DFT results

Task: estimate the GGA-PBE result for HfTi3O8 in Cm (at 10 GPa).
Answer: volume per atom 12.1 Å^3/atom

Task: estimate the PET-MAD-S 1.6 (machine-learned potential) result for ZrMoN2 in R-3m ((0001) biaxial strain, ε = -0.75%).
Answer: volume per atom 11.0 Å^3/atom

In the lab, CdS (F-43m) shows a volume of 24.81 Å³/atom (diffraction).
Task: estimate the rev-vdW-DF2 result for CdS in P63/mmc.
Answer: volume per atom 20.7 Å^3/atom

Measurements on Si (Fd-3m) find a volume of 20.02 Å³/atom (diffraction).
Q: What does PW91 give for hexagonal diamond silicon?
A: The volume per atom is 20.4 Å^3/atom.

Q: What does GGA-PBEsol give for Ba2TiPbO6 in Amm2 (+3.6% biaxial strain in the (100) plane)?
A: The volume per atom is 15.1 Å^3/atom.

Q: What does rev-vdW-DF2 give for Bi2SbGaTe6 in Cm ((100) biaxial strain, ε = +1.5%)?
A: The volume per atom is 32.9 Å^3/atom.

Task: estimate the LDA result for SnS2 (tin disulfide) in P4_2/mnm.
Answer: volume per atom 22.7 Å^3/atom

When InTe (Fm-3m) is measured, the volume is 29.22 Å³/atom (diffraction).
Task: estimate the r2SCAN+rVV10 result for InTe (indium monotelluride) in P6_3/mmc.
Answer: volume per atom 36.1 Å^3/atom

Task: estimate the optB88-vdW result for AlNbTe4 in I222.
Answer: volume per atom 36.6 Å^3/atom

Q: What does GGA-PBE give for TiTaNbC3 in I4mm?
A: The volume per atom is 10.9 Å^3/atom.

Task: estimate the GGA-PBEsol result for MoFeIr2B2 in Pmn2_1 ((010) biaxial strain, ε = -1%).
Answer: volume per atom 11.2 Å^3/atom

Task: estimate the PBE+U result for TmEuNi8B2 in P6/mmm.
Answer: volume per atom 12.5 Å^3/atom